Computed values

Calculations on Sr$_{2}$HgB$_{2}$O$_{6}$ (No. 166) with DFT-PBE yield an average volume per atom of 13.6 Å³ per atom.
Calculations on SiGe (Pmma) with DFT (LDA) (remark: without LO-TO splitting) yield an ω$_{max}$(Γ) of 491 1/cm. Measurements on Si0.5Ge0.5 (diamond-type random alloy, Fd-3m) find a highest zone-centre phonon of 490 cm⁻¹ (film, 300 K, Raman scattering).
Calculations on Ca2NF (P-3m1) with DFT (LDA) yield a bulk modulus B$_{0}$ of 77 GPa.
Calculations on 4H-SrMnO3 (P63/mmc) (+2.4% uniaxial strain along [1-100]) with DFT-PBE (remark: not the ground state) yield a highest spin moment of any atom of 2.600 μ_B. In the lab, unstrained SrMnO3 (cubic, Pm-3m) shows an ordered moment of 2.6 μB (for Mn, 77 K).
With rev-vdW-DF2, we obtain for the platinum palladium silicide PtPdSi (No. 216) (+3% strain along the [001] axis, no transverse cell relaxation) a density of electronic states g(E) within roughly 0.2 eV on either side of the Fermi level of 0.425 states/eV per atom, an avg. Fermi velocity v$_{F}$ of 6.871 10⁵ m/s, an E$_{strain}$ of 5.021 meV per atom and an axial stress under uniaxial loading (tensile positive) of 4.032 GPa.
Calculations on 2H-SiC (No. 186) (initially wurtzite) with HSE06@PBE yield a theoretical energy band gap of 3.20 eV. Measurements on it find a band gap of 3.33 eV (2H, indirect).
Calculations on Ag2ZnPbS4 (I-42m) with MS2 yield a theoretical energy band gap of 0.00 eV.
Calculations on Sn$_{2}$S$_{2}$SeTe (No. 156) with PBE+D3(BJ) yield a density of electronic states g(E) within roughly 0.2 eV on either side of the Fermi level of 0.240 states/eV per atom.
With r²SCAN+D3(BJ)-ATM, we obtain for the copper gallium oxide CuGaO$_{2}$ (No. 107) (at 4 gigapascals) an avg. Fermi velocity v$_{F}$ of 3.793 10⁵ m/s.
Calculations on TlO$_{4}$Cl (No. 216) with SevenNet-l3i5 (machine-learned potential) yield an average volume per atom of 19.6 Å³ per atom. As measured, TlO4Cl (F-43m) has a volume of 18.36 Å³/atom (diffraction).
Calculations on the indium gallium arsenide In$_{2}$GaAs$_{3}$ (No. 44) (+4.5% [001]/[100] shear strain) with HSEsol (remark: doubtful: the gap is so narrow that the bands may be crossed or inverted) yield a theoretical energy band gap of 0.02 eV.
Calculations on tetragonal PbTiO3 (P4mm) (+2% biaxial strain in the (110) plane) with optB88-vdW yield a theoretical direct band gap of 2.442 eV.
Calculations on the zirconium ruthenium platinum silicide Zr$_{4}$RuPt$_{3}$Si$_{4}$ (No. 6) (ε_[010] = +3%, uniaxial) with DFT-PBE yield a density of electronic states g(E) within roughly 0.4 eV on either side of the Fermi level of 0.535 states/eV per atom, an E$_{strain}$ of 8.732 meV per atom and an axial stress under uniaxial loading (tensile positive) of 5.600 GPa.
Calculations on ordered Ga$_{1.5}$Al$_{0.5}$O$_{3}$ (No. 148) with DFT-PBEsol yield a crystallographic density D$_{x}$ of 5.836 g/cm^3, a mean nearest-neighbour (NN) spacing of 1.906 Å, a lattice constant a of 4.948 Å and a c lattice constant of 26.75 Å.
Calculations on ordered Ge$_{0.25}$Si$_{0.75}$ (No. 42) (-1% (100) biaxial strain) with DFT-PBE yield a lattice constant a of 3.932 Å, a b-axis lattice constant of 9.437 Å, a c lattice constant of 9.552 Å, a crystallographic density D$_{x}$ of 2.940 g/cm^3, a mean nearest-neighbour (NN) spacing of 2.374 Å and a shortest Ge nearest-neighbour distance of 2.401 Å.
With DFT (LDA), we obtain for a free-standing 2D crystal of ordered Hf$_{0.5}$Zr$_{0.5}$Se$_{2}$ (ε = +3% along the shortest lattice translation, zero transverse strain) (remark: without LO-TO splitting) an ω$_{max}$(Γ) of 239 1/cm.
Calculations on LuCu2Si2 (I4/mmm) with DFT (LDA) yield a density of electronic states g(E) within roughly 0.2 eV on either side of the Fermi level of 0.201 states/eV per atom.
With DFT (LDA), we obtain for CuMnS2 (R-3m) (remark: not the ground state) a density of electronic states g(E) within roughly 0.2 eV on either side of the Fermi level of 0.378 states/eV per atom, an avg. Fermi velocity v$_{F}$ of 4.757 10⁵ m/s, a spin polarization near E$_{F}$ of 48.80 % and a highest spin moment of any atom of 3.666 μ_B.
Calculations on ordered Sn$_{0.125}$Si$_{0.875}$ (No. 38) with GFN1-xTB (tight binding) yield a frequency of the lowest Γ-point optical mode (negative values denote imaginary frequencies) of 45.95 1/cm.
Calculations on the aluminum nitride AlN (No. 216) (+2.25% (111) biaxial strain) with HSE06@PBE yield a theoretical direct band gap of 4.967 eV. When AlN (F-43m) is measured, the smallest direct gap is 5.93 eV (film, spectroscopic ellipsometry).
Calculations on ZrTiN2 (P4/mmm) with DFT-r2SCAN (remark: doubtful: it includes the strain energy of another functional's geometry) yield a formation energy per atom of -1.91 eV/atom.
Calculations on a free-standing 2D crystal of HgGeSe$_{2}$ with DFT-PBEsol (remark: doubtful: the gap is so narrow that the bands may be crossed or inverted) yield a theoretical direct band gap of 0.257 eV.
With GFN1-xTB (tight binding), we obtain for ordered W$_{0.5}$Mo$_{0.5}$S$_{2}$ (No. 6) (-1.2% (001) biaxial strain) a density of electronic states g(E) within roughly 0.4 eV on either side of the Fermi level of 0.318 states/eV per atom.
Calculations on Cu3Au-type TiPt$_{3}$ (-1.2% (001) biaxial strain) with MACE-MPA-0 (machine-learned potential) yield an average volume per atom of 15.1 Å³ per atom. Experiment gives unstrained TiPt3 (Pm-3m) a volume of 14.80 Å³/atom (diffraction).
With GLLB-SC, we obtain for MoSSe (No. 187) (-2% (0001) biaxial strain) a theoretical energy band gap of 1.27 eV. In the lab, MoSSe (P3m1) shows an optical gap of 1.78 eV (film, 1 layer, 0 K, photoluminescence of the neutral exciton).
With DFT-PBEsol, we obtain for Ga4Al4N3As5 (Pm) a formation energy per atom of -0.32 eV/atom.
Calculations on beta-quartz SiO$_{2}$ with DFT-PBE yield a crystallographic density D$_{x}$ of 2.374 g/cm^3, a mean nearest-neighbour (NN) spacing of 1.623 Å, a lattice constant a of 5.106 Å, a c lattice constant of 5.585 Å and a smallest separation between any silicon atom and another atom of 1.623 Å. Measurements on it find a density of 2533 kg/m³, or 2.533 g/cm³ (β-quartz, high-temperature phase) and a = 5.02, c = 5.48 Å (high-quartz, high-temperature form).
With DFT-PBE, we obtain for In2GaAlN4 (P3m1) (+1% biaxial strain in the (11-20) plane) an effective mass of electrons of 0.08 m_0.
With PW91, we obtain for RuRhCo2 (P3m1) a total magnetic moment per atom of 0.75 μB per atom.
With DFT-r2SCAN, we obtain for the lanthanum scandium aluminum oxide La$_{2}$ScAlO$_{6}$ (No. 12) (+3% (100) biaxial strain) a theoretical direct band gap of 4.279 eV.
Calculations on KScNb2O6 (P4/mmm) with MACE-MPA-0 (machine-learned potential) yield a C$_{11}$ of 327.7 GPa, a C$_{12}$ of 106.6 GPa, a C$_{13}$ of 94.67 GPa, a C$_{33}$ of 376.2 GPa and a C$_{44}$ of -163.1 GPa.
Calculations on trirutile CoTa$_{2}$O$_{6}$ (ε_[100] = +0.75%, uniaxial) with DFT-PBEsol yield an average volume per atom of 11.3 Å³ per atom. Experimentally, unstrained CoTa2O6 (P42/mnm) has a volume of 11.43 Å³/atom (diffraction).